Simulation summary

Measurements on HfO2 (Fm-3m) find a = 5.115 Å (fluorite) and a density of 10.3 g/cm³ (fluorite, high-temperature phase). According to DFT (PBEsol), cubic hafnium dioxide has a unit cell dimension a of 5.020 Å, a crystal density of 11.05 g/cc, an average distance from each atom to its closest neighbor of 2.174 Å and a shortest Hf–X distance (X any atom) of 2.174 Å.
At the r2SCAN meta-GGA level, NbO6Sr2W in P4/m, tetragonal shows a unit cell dimension a of 5.674 Å, a lattice parameter c of 4.012 Å, a crystal density of 7.046 g/cc, an average distance from each atom to its closest neighbor of 2.157 Å, a min. O–1NN distance of 2.000 Å and a maximum first-shell bond length around oxygen of 2.016 Å.
In experiments on Mo3Pt (Pm-3n), a = 4.989 Å (A15). According to DFT-LDA, Cr3Si-type Mo3Pt has a unit cell dimension a of 4.937 Å, a crystal density of 13.33 g/cc and an average distance from each atom to its closest neighbor of 2.541 Å.
At the PBE+D3(BJ) level, ordered InTe0.25Se0.5S0.25 in R3m, rhombohedral (biaxially strained by -0.75% in the (0001) plane) shows a unit cell dimension a of 4.043 Å, a lattice parameter c of 50.11 Å, a crystal density of 5.455 g/cc, an average distance from each atom to its closest neighbor of 2.675 Å, a min. Se–1NN distance of 2.660 Å and a maximum first-shell bond length around selenium of 2.667 Å.
At the DFT (PBE) level, K5Sb3Sr2 in I4/mmm, tetragonal shows a unit cell dimension a of 5.739 Å, a lattice parameter c of 25.79 Å, a crystal density of 2.878 g/cc and an average distance from each atom to its closest neighbor of 3.562 Å.
When unstrained CoAl (Pm-3m) is measured, the density is 6.07 g/cm³ (pycnometric). According to DFT (PBE), CoAl in C2/m (+1% biaxial strain in the (010) plane) has a unit cell dimension a of 8.559 Å, a lattice constant b of 3.833 Å, a lattice parameter c of 5.005 Å, a crystal density of 5.796 g/cc, an average distance from each atom to its closest neighbor of 2.431 Å and a min. Co–1NN distance of 2.409 Å.
According to DFT (PBE), lanthanum yttriate (LaYO3) in P3m1, trigonal (under uniaxial strain of +1.2% in the [1-100] direction) has a unit cell dimension a of 3.837 Å, a lattice parameter c of 6.046 Å, a crystal density of 6.010 g/cc, an average distance from each atom to its closest neighbor of 2.330 Å, a min. La–1NN distance of 2.348 Å and a maximum first-shell bond length around lanthanum of 2.637 Å.
According to DFT-LDA, B2C2MnRh3 in P-6m2, hexagonal (under uniaxial strain of -1.2% in the [0001] direction) has a unit cell dimension a of 3.181 Å, a lattice parameter c of 8.475 Å, a crystal density of 9.150 g/cc, an average distance from each atom to its closest neighbor of 1.964 Å, a min. C–1NN distance of 1.530 Å and a maximum first-shell bond length around carbon of 1.530 Å.
According to DFT (PBEsol), Cu5Ni in C2/m, monoclinic has a unit cell dimension a of 4.338 Å, a lattice constant b of 7.527 Å, a lattice parameter c of 4.333 Å, a crystal density of 9.350 g/cc, an average distance from each atom to its closest neighbor of 2.497 Å and a lattice angle β of the conventional cell of 109.1 degrees.
Experimentally, unstrained LiTaO3 (R3c) has a density of 7.35 g/cm³ (powder, 293 K). Experimentally, unstrained LiTaO3 (trigonal, R-3c) has a = 5.22, c = 13.763 Å. At the r2SCAN meta-GGA level, LiTaO3 in R-3c (+4.5% biaxial strain in the (0001) plane) shows a unit cell dimension a of 5.420 Å, a lattice parameter c of 13.30 Å, a crystal density of 6.946 g/cc, an average distance from each atom to its closest neighbor of 2.028 Å, a min. Ta–1NN distance of 2.001 Å and a maximum first-shell bond length around tantalum of 2.001 Å.
According to r2SCAN meta-GGA, CaHfO6PbTi in Pm, monoclinic (under 6 GPa) has a unit cell dimension a of 3.946 Å, a lattice constant b of 3.931 Å, a lattice parameter c of 8.053 Å, a crystal density of 7.571 g/cc and an average distance from each atom to its closest neighbor of 2.027 Å.
According to DFT (PBE), La3Mn2Sn7 in P2/m has a unit cell dimension a of 4.751 Å, a lattice constant b of 4.741 Å, a lattice parameter c of 14.23 Å and a lattice angle β of the conventional cell of 99.40 degrees.
According to DFT (PBEsol), ordered In1.5Al0.5O3 in R3, rhombohedral has a unit cell dimension a of 5.332 Å, a lattice parameter c of 14.06 Å, a crystal density of 6.724 g/cc, an average distance from each atom to its closest neighbor of 1.996 Å, a min. O–1NN distance of 1.918 Å and a maximum first-shell bond length around oxygen of 2.273 Å.
At the DFT (PBE) level, LiNa2SbI6 in P4/m shows a unit cell dimension a of 8.254 Å, a lattice parameter c of 5.860 Å, a crystal density of 3.894 g/cc and an average distance from each atom to its closest neighbor of 3.089 Å.
At the DFT (PBE) level, Bi3ClO4PSb in Cm, monoclinic (biaxially strained by -1.2% in the (001) plane) shows a unit cell dimension a of 12.52 Å, a lattice constant b of 3.808 Å, a lattice parameter c of 8.105 Å, a crystal density of 7.736 g/cc, an average distance from each atom to its closest neighbor of 2.345 Å and a min. Bi–1NN distance of 2.188 Å.
According to DFT (PBE), Ga3P2Sb in P3m1 has a unit cell dimension a of 4.059 Å, a lattice parameter c of 9.972 Å, a crystal density of 4.586 g/cc and an average distance from each atom to its closest neighbor of 2.426 Å.
At the DFT (PBE) level, Co3ErFe8Ti in Imm2, orthorhombic shows a unit cell dimension a of 4.701 Å, a lattice constant b of 8.393 Å and a lattice parameter c of 8.409 Å.
Measurements on ScAlO3 (perovskite, Pnma) find a density of 4.28 g/cm³. At the DFT (PBE) level, scandium orthoaluminate (ScAlO3) in Cm, monoclinic shows a unit cell dimension a of 12.65 Å, a lattice constant b of 3.140 Å, a lattice parameter c of 5.963 Å, a crystal density of 3.473 g/cc, an average distance from each atom to its closest neighbor of 1.879 Å and a lattice angle β of the conventional cell of 104.5 degrees.
At the rev-vdW-DF2 level, ordered W0.25Mo0.75Te2 in P-6m2, hexagonal shows a unit cell dimension a of 3.535 Å, a lattice parameter c of 28.15 Å, a crystal density of 8.136 g/cc, an average distance from each atom to its closest neighbor of 2.733 Å, a min. Mo–1NN distance of 2.731 Å and a maximum first-shell bond length around molybdenum of 2.731 Å.
At the PBE+D3(BJ) level, Bi2SbTe3 in P3m1, trigonal (under uniaxial strain of -1.2% in the [1-100] direction) shows a unit cell dimension a of 4.347 Å, a lattice parameter c of 23.79 Å, a crystal density of 7.812 g/cc, an average distance from each atom to its closest neighbor of 3.067 Å, a min. Te–1NN distance of 3.005 Å and a maximum first-shell bond length around tellurium of 3.415 Å.
According to DFT (PBE), BeC2Co5Mn2 in P4/mbm, tetragonal has a unit cell dimension a of 8.360 Å and a lattice parameter c of 2.707 Å.
At the rev-vdW-DF2 level, ordered W0.25Mo0.75SSe in Pm, monoclinic shows a unit cell dimension a of 5.598 Å, a lattice constant b of 3.234 Å, a lattice parameter c of 12.73 Å, a crystal density of 6.597 g/cc, an average distance from each atom to its closest neighbor of 2.454 Å and a lattice angle β of the conventional cell of 90.02 degrees.
According to DFT (PBE), WMoO6 in P4mm (at 1.5 GPa) has a unit cell dimension a of 5.323 Å, a lattice parameter c of 4.020 Å, a crystal density of 5.478 g/cc, an average distance from each atom to its closest neighbor of 1.821 Å, a min. O–1NN distance of 1.716 Å and a maximum first-shell bond length around oxygen of 1.909 Å.
Experimentally, RuAl (Pm-3m) has a = 2.992 Å (diffraction) and a density of 7.95 g/cm³ (B2). At the DFT (PBE) level, B2 ruthenium monoaluminide shows a unit cell dimension a of 3.003 Å, a crystal density of 7.853 g/cc and an average distance from each atom to its closest neighbor of 2.601 Å.
As measured, unstrained SiO2 (low quartz (α-quartz), P3121) has a = 4.913 Å. As measured, unstrained SiO2 (quartz, P3121) has a density of 2.648 g/cm³ (single crystal, 298 K). At the r2SCAN meta-GGA level, low quartz (silicon dioxide) (biaxially strained by -0.5% in the (0001) plane) shows a unit cell dimension a of 4.900 Å, a lattice parameter c of 5.430 Å, a crystal density of 2.651 g/cc, an average distance from each atom to its closest neighbor of 1.612 Å, a min. O–1NN distance of 1.612 Å and a maximum first-shell bond length around oxygen of 1.617 Å.
At the DFT (PBEsol) level, ordered Ba0.5Sr0.5Hf0.5Ti0.5O3 in F-43m, cubic shows a unit cell dimension a of 8.047 Å, a crystal density of 6.976 g/cc and an average distance from each atom to its closest neighbor of 2.149 Å.
At the DFT (PBEsol) level, cubic perovskite CaHfO3 in Pm-3m (at 12 GPa) shows a unit cell dimension a of 3.983 Å, a crystal density of 7.006 g/cc, an average distance from each atom to its closest neighbor of 2.156 Å, a min. O–1NN distance of 1.991 Å, a maximum first-shell bond length around oxygen of 1.991 Å and a ΔV/V_0 of -5.745 %.
According to DFT (PBE), PdPtS2 in Pmm2, orthorhombic has a unit cell dimension a of 3.534 Å, a lattice constant b of 6.137 Å, a lattice parameter c of 10.61 Å, a crystal density of 7.918 g/cc and an average distance from each atom to its closest neighbor of 2.334 Å.
According to DFT (PBE), AuIrNi2 in Pmmm, orthorhombic (under 4.5 GPa) has a unit cell dimension a of 2.722 Å, a lattice constant b of 3.535 Å, a lattice parameter c of 5.538 Å, a crystal density of 15.79 g/cc, an average distance from each atom to its closest neighbor of 2.567 Å and a min. Ir–1NN distance of 2.559 Å.
Measurements on MnAl (Pm-3m) find a = 2.98 Å (CsCl type). Measurements on MnAl (τ (L1_0), P4/mmm) find a density of 5.2 g/cm³. At the DFT (PBEsol) level, manganese aluminum (MnAl) in Pm-3m, cubic shows a unit cell dimension a of 2.915 Å, a crystal density of 5.491 g/cc, an average distance from each atom to its closest neighbor of 2.525 Å, a min. Mn–1NN distance of 2.525 Å and a maximum first-shell bond length around manganese of 2.525 Å.
According to DFT (PBE), ordered CdS0.5Se0.5 in R3m, rhombohedral has a unit cell dimension a of 4.287 Å, a lattice parameter c of 21.04 Å, a crystal density of 4.996 g/cc, an average distance from each atom to its closest neighbor of 2.598 Å, a min. Se–1NN distance of 2.658 Å and a maximum first-shell bond length around selenium of 2.684 Å.
As measured, TbCoO3 (Pnma) has a = 5.398, b = 7.424, c = 5.202 Å (diffraction, on the paper's own axes). According to PBE+U, terbium cobaltate (TbCoO3) in Pnma, orthorhombic has a unit cell dimension a of 5.468 Å, a lattice constant b of 7.437 Å and a lattice parameter c of 5.189 Å.